Volume: theory against experiment

FeC6O4Cl2·3H2O (C2/c)
- calculated, r²SCAN+U+rVV10: 10.48 Å³/atom
- measured: 11.12 Å³/atom (293 K, diffraction)

C9H10AgNO2 (P21)
- calculated, r²SCAN+rVV10: 9.19 Å³/atom
- measured: 9.79 Å³/atom (292 K, diffraction)

Np2Se5 (P42/nmc)
- calculated, PET-OMat-S (machine-learned potential): 23.01 Å³/atom
- calculated, r²SCAN: 23.51 Å³/atom
- calculated, GGA-PBEsol: 21.45 Å³/atom
- calculated, MACE-MPA-0 (machine-learned potential): 23.23 Å³/atom
- calculated, r²SCAN+rVV10: 23.13 Å³/atom
- measured: 22.57 Å³/atom (100 K, diffraction)

C5H6OS2 (P21/c)
- calculated, r²SCAN+rVV10: 10.82 Å³/atom
- measured: 11.41 Å³/atom (100 K, diffraction)